Calculated properties

## Li2SnBr6 in R-3, at 4 GPa
r²SCAN+D3(BJ) results
volume: 23 A^3/atom

## GaNiSrGe2 in I4mm
r2SCAN meta-GGA results
enthalpy of formation: -0.5 eV atom⁻¹

## K2AuLiS2 in C2/m
r2SCAN meta-GGA results
calculated energy gap: 2.4 eV

## Al5Hf3B in R32
GGA-PBEsol results
volume: 16 A^3/atom

## MgTaAu2 in Pmmm
HSE06 hybrid DFT results
enthalpy of formation: -0.3 eV atom⁻¹

## SnZrY in P4/nmm
HSE06 hybrid DFT results
bulk elastic modulus: 80 GPa

## Cs2ThAu2Te4 in C2/m
r2SCAN meta-GGA results
softest optical mode frequency at q = 0 (negative if unstable): 19.46 1/cm

## ZnCN2 (zinc cyanamide) in I-42d
optB88-vdW results
calculated direct band gap: 3.686 eV

## CsHI2 in C2/c
DFT-LDA results
calculated energy gap: 3.7 eV

## Ti5Ta in P-1
SevenNet-l3i5 (machine-learned potential) results
remark: without LO-TO splitting
highest phonon wavenumber at q = 0 (without LO–TO splitting): 138 1/cm

## HfTaC2 in Pmmn
HSE06 hybrid DFT results
remark: doubtful: it includes the strain energy of another functional's geometry
enthalpy of formation: -0.9 eV atom⁻¹

## rock-salt scandium monosulfide
r2SCAN meta-GGA results
cell length a: 5.217 Å
mass density: 3.603 g/cm3
average nearest-neighbor distance ⟨dNN⟩: 2.608 Å
Sc–neighbour distance averaged over the 6 closest atoms: 2.608 Å
lab value: a = 5.165 Å (NaCl type), density = 3.66 g/cm³ (NaCl type, 298 K)

## HgCaI2 in R-3m
GGA-PBEsol results
remark: without LO-TO splitting
highest phonon wavenumber at q = 0 (without LO–TO splitting): 214 1/cm

## ZnAu2Sn in Pm
optB86b-vdW results
calculated energy gap: 0.0 eV

## TaTi2C in P63/mmc, on the lattice of TaMo2C
HSE06 hybrid DFT results
calculated energy gap: 0.0 eV

## Al4Ca in I4/mmm
MS1 results
volume: 21 A^3/atom

## AgAuRb2Te2 in C2/m
optB88-vdW results
CBM effective mass: 0.38 m_0

## Cu2SrO2 in I4_1/amd
WC results
calculated energy gap: 1.7 eV
lab value: band gap = 3.3 eV (tetragonal, direct)

## Sn6Si3Ge in R3m, -0.5% [11-20] uniaxial strain
r²SCANh results
volume: 29 A^3/atom

## Tl3La3Se2STe3 in Cm
MACE-MPA-0 (machine-learned potential) results
bulk elastic modulus: 28 GPa

## In2MgCa in Fm-3m
PET-OMAD-S (machine-learned potential) results
softest optical mode frequency at q = 0 (negative if unstable): 86.06 1/cm

## CaPbTe2 in P4/mmm, on the lattice of CaSnTe2
MS-PBEl results
calculated energy gap: 1.0 eV

## NbAs2 (niobium diarsenide) in C2/m, -1.5% (100) biaxial strain
GGA-PBEsol results
volume: 17 A^3/atom
lab value: unstrained NbAs2 (C2/m): volume = 18.01 Å³/atom (295 K, diffraction)

## AlBN2 in Cm, -0.75% (001) biaxial strain
rev-vdW-DF2 results
ΔE vs. the undeformed cell: 1.773 meV atom⁻¹
mean in-plane stress σ∥ (positive = tensile): -4.030 GPa

## GeSi5 in C2/m
HSE06 hybrid DFT results
calculated energy gap: 1.1 eV

## PdSeO3 (palladium selenite) in P2_1/m, -1.6% (001) biaxial strain
DFT-LDA results
ΔE vs. the undeformed cell: 1.133 meV atom⁻¹
mean in-plane stress σ∥ (positive = tensile): -0.641 GPa

## Ca2SrBaO4 in Cmmm
SCAN+rVV10 results
volume: 17 A^3/atom

## AgCu2Ru3 in P3m1
WC results
density of states within about 0.2 eV of the Fermi energy: 1.041 states/eV per atom
spin polarization near the Fermi level: -1.64 %
largest single-site spin moment (m_max): 0.326 μ_B

## Al2AuAgS4 in I-4
GGA-PBEsol results
remark: doubtful
mean clamped-ion dielectric constant: 7.031
isotropically averaged refractive index n(λ → ∞): 2.652

## PdY2Te in R-3m
GGA-PBEsol results
ρ × λ (directional average): 21.95 10⁻¹⁶ Ω m²
resistivity–mean free path product in the basal plane: 22.67 10⁻¹⁶ Ω m²
ρ0 × λ (∥ c): 20.65 10⁻¹⁶ Ω m²
νH: 0.322
aggregate compressional wave velocity VP: 4.021 km/s
transverse acoustic velocity vT in polycrystalline form: 2.059 km/s

## MoW2Ta2 in I4mm, +1% [100] uniaxial strain
EAM (force field) results
ΔE vs. the undeformed cell: 1.254 meV atom⁻¹
applied uniaxial stress (σ > 0 for tension): 2.412 GPa

## Al2Se5 in I4/m, +0.5% (001) biaxial strain
WC results
calculated energy gap: 1.5 eV